Na$_{3}$BSe$_{2}$S (Cc) by r²SCAN+D3(BJ) -> V/N 21.7 Å^3/atom
Ti2ZrNbGe2Si6 (C222) by PBEsol -> V/N 15.0 Å^3/atom
zincblende CuCl (F$\bar{4}$3m) by PBE -> V/N 20.6 Å^3/atom [experimental value: volume = 19.90 Å³/atom (diffraction)]
L12 Au$_{3}$Pt (Pm$\bar{3}$m) by EAM (force field) -> V/N 17.2 Å^3/atom